DFT results

Crystal & Space group & Case & Method & Result & measured \\
\hline
MgAg3Zn4 & Immm & - & r2SCAN meta-GGA & Mg-site V$_{zz}$ -0.54 ×10²¹ V/m²; quadrupole asymmetry parameter for magnesium 0.95; unsigned quadrupole coupling constant (QCC) of Mg 2.62 MHz; highest Mg NQR frequency 0.698 MHz & - \\
Co$_{2}$V$_{2}$O$_{11}$Se$_{2}$ & #11 & - & r2SCAN+U & largest spin magnetic moment in an atom-centered sphere 2.62 μ_B; stabilization energy of the best altermagnetic state over the best competing magnetic state -1.0 meV per magnetic atom & - \\
C$_{10}$H$_{10}$Cl$_{2}$N$_{2}$ & #15 & - & r2SCAN+rVV10 & chlorine 3p occupation number per atom 5.7; mean energy of the filled chlorine 3p states measured from the valence band edge -0.34 eV & - \\
MgScLaGe$_{2}$ & #119 & - & r2SCAN meta-GGA & plasma frequency ω$_{p}$ 2.71 eV; square root of the mean-square Fermi velocity 4.78 ×10⁵ m/s; resistivity–mean free path product (ρλ) 33.3 ×10⁻¹⁶ Ω m²; minimum plasma energy ħω_p 2.28 eV; ω$_{p}$,max 3.42 eV; ρλ product along the best axis 22.3 ×10⁻¹⁶ Ω m² & - \\
AlMnFe$_{2}$ & #216 & - & r2SCAN meta-GGA & modulus of rigidity 67.7 GPa; Young's modulus of elasticity 177 GPa; Poisson ratio (ν) 0.31; density 6.39 g cm⁻³; bulk modulus 152 GPa; A^U 3.2 & - \\
SnAl$_{2}$Au$_{6}$ & #12 & - & r2SCAN meta-GGA & CIE 1976 lightness 87; redness (a*) 2; CIE b* 3; CIELAB chroma 4 & - \\
Ga$_{3}$Sr$_{4}$Ge & #25 & - & r2SCAN meta-GGA & closest Ga–Ga contact distance 2.57 Å; shortest Ga–Ge distance 2.67 Å; shortest Sr–Ge distance 3.33 Å; shortest Sr–Ga distance 3.34 Å & - \\
HfOs2 & P63/mmc & 189Os Mössbauer spectrum & r2SCAN meta-GGA & ⟨δ⟩ relative to a ¹⁸⁹Ir Mössbauer source -1.25 mm/s & - \\
InIrLa & #12 & - & r2SCAN meta-GGA & plasma frequency ω$_{p}$ 2.82 eV; square root of the mean-square Fermi velocity 4.21 ×10⁵ m/s; resistivity–mean free path product (ρλ) 27.5 ×10⁻¹⁶ Ω m²; minimum plasma energy ħω_p 2.28 eV; ω$_{p}$,max 3.19 eV; ρλ product along the best axis 22.2 ×10⁻¹⁶ Ω m² & - \\
Hg2PuF4 & C2/m & - & r2SCAN+U & plasma frequency ω$_{p}$ 2.57 eV; square root of the mean-square Fermi velocity 2.71 ×10⁵ m/s; resistivity–mean free path product (ρλ) 47.6 ×10⁻¹⁶ Ω m²; minimum plasma energy ħω_p 0.16 eV; ω$_{p}$,max 4.01 eV; ρλ product along the best axis 23.1 ×10⁻¹⁶ Ω m² & - \\
PtPd$_{8}$Sb$_{2}$ & #71 & - & r2SCAN meta-GGA & Im ε$_{inter}$ at ħω = 3 eV 11; Im ε$_{inter}$ at ħω = 5 eV 5.2 & - \\
PtPdRuTa & #47 & - & r2SCAN meta-GGA & modulus of rigidity 139 GPa; Young's modulus of elasticity 357 GPa; Poisson ratio (ν) 0.28; density 16.1 g cm⁻³; bulk modulus 276 GPa; A^U 0.35 & - \\
Cs4Tc6S13 & C2/c & - & r2SCAN+rVV10 & cesium 5p occupation number per atom 6.0; mean energy of the filled cesium 5p states measured from the valence band edge -8.56 eV; technetium 4d occupation number per atom 5.7; mean energy of the filled technetium 4d states measured from the valence band edge -3.41 eV; sulfur 3p occupation number per atom 4.5; mean energy of the filled sulfur 3p states measured from the valence band edge -3.24 eV & - \\
Mn$_{8}$Ta$_{3}$Hf & #156 & - & r2SCAN meta-GGA & bulk modulus B 100 GPa & - \\
Rb2KCd2Cl7 & I4/mmm & - & r2SCAN+rVV10 & energy separation between the two highest valence bands 0.02 eV & - \\
LiI·2H$_{2}$O & #2 & - & r2SCAN+rVV10 & m$_{h}$* at 11° from [1$\bar{1}$1] 3.0 m0; m$_{h}$* at 23° from [10$\bar{1}$] 5.2 m0; m$_{h}$* (11° from b) 18 m0 & - \\
Sr2MnRuO6 & I4/m & - & r2SCAN+U & Pugh's ratio B/G 2.02; longitudinal elastic wave velocity (v$_{l}$) 6.64 km s⁻¹; transverse sound velocity 3.63 km s⁻¹; average elastic wave velocity v$_{m}$ 4.04 km s⁻¹; θ$_{D}$ 526 K; minimum lattice thermal conductivity 1.5 W/m-K & - \\
ZnRhRuNb & #216 & - & r2SCAN meta-GGA & volume-specific absorption cross-section σ$_{abs}$/V of a small sphere in H₂O (400–700 nm) 6.0 μm²/μm³; volume-specific absorption cross-section σ$_{abs}$/V of a small sphere in H₂O (700–1350 nm) 2.9 μm²/μm³ & - \\
NiRuAs & F-43m & - & r2SCAN meta-GGA & arsenic 4p occupation number per atom 3.5; occupied As 4p band center relative to the Fermi level -5.34 eV & - \\
HgIn2SnI4 & C2/m & - & r2SCAN+rVV10 & volume 37 Å3/atom & - \\
Rb$_{4}$LiZn$_{3}$F$_{12}$ & Im-3m & - & r2SCAN meta-GGA & shortest Zn–F distance 1.94 Å; shortest Li–F distance 2.16 Å; shortest Rb–F distance 2.90 Å & - \\
pyrite iridium ditelluride & - & - & r2SCAN meta-GGA & modulus of rigidity 61.2 GPa; Young's modulus of elasticity 157 GPa; Poisson ratio (ν) 0.28; density 10.8 g cm⁻³; bulk modulus 121 GPa; A^U 0.18 & bulk modulus = 126 GPa (powder); IrTe2 (P-3m1): density = 10.3 g/cm³ (X-ray density) \\
Ag$_{2}$BaGeSe$_{2}$S$_{2}$ & #5 & - & r2SCAN+rVV10 & b-axis electron effective mass 0.31 m0; effective mass of electrons at an angle of 12° to the normal of the ab plane 0.38 m0; effective mass m$_{n}$* for electrons 12° away from the a axis 0.41 m0 & - \\
MgLa$_{5}$ & #12 & - & r2SCAN meta-GGA & total magnetic moment per atom 0.0 Bohr magnetons per atom & - \\
TlAc2CoO6 & P4mm & - & r2SCAN+U & in-plane electron effective mass m*$_{ab}$ 1.6 m0; conduction-band effective mass along c 1.3 m0 & - \\
TiBeBaO$_{4}$ & #8 & - & r2SCAN meta-GGA & shortest Be–O distance 1.62 Å; shortest Ti–O distance 1.81 Å; shortest Ba–O distance 2.62 Å & - \\
NbNaKF$_{6}$ & #15 & - & r2SCAN meta-GGA & potassium 3p occupation number per atom 6.0; mean energy of the filled potassium 3p states measured from the valence band edge -14.11 eV; niobium 4d occupation number per atom 2.5; mean energy of the filled niobium 4d states measured from the valence band edge -5.80 eV; fluorine 2p occupation number per atom 5.6; mean energy of the filled fluorine 2p states measured from the valence band edge -6.55 eV & - \\
Mo$_{2}$ZnO$_{4}$ & #2 & - & r2SCAN+U & calculated electronic band gap 0.5 eV & - \\
SrPt2Ge2 & I4/mmm & - & r2SCAN meta-GGA & mean atoms-in-molecules (AIM) basin volume for Sr 17.8 Å^3; mean atoms-in-molecules (AIM) basin volume for Pt 23.8 Å^3; mean atoms-in-molecules (AIM) basin volume for Ge 17.0 Å^3 & - \\
PtAc$_{2}$BaO$_{5}$ & #127 & - & r2SCAN meta-GGA & energy separation between the two highest valence bands 0.00 eV & - \\
La2NiPt & P21/m & - & r2SCAN meta-GGA & CIE 1976 lightness 78; redness (a*) 1; CIE b* 0.00; CIELAB chroma 1 & - \\
Co$_{2}$MnNb & #225 & - & r2SCAN meta-GGA & formation energy from the elements -0.2 eV/atom & - \\